Calculated properties

Task: estimate the DFT-PBEsol result for NbTa (Cmmm).
Answer: shear sound speed (polycrystalline) 2.060 km/s and Debye temperature from elastic constants 265.9 K
In the lab, NbTa (alloy, Im-3m) shows a Debye temperature of 260 K (calorimetric, low-temperature specific heat).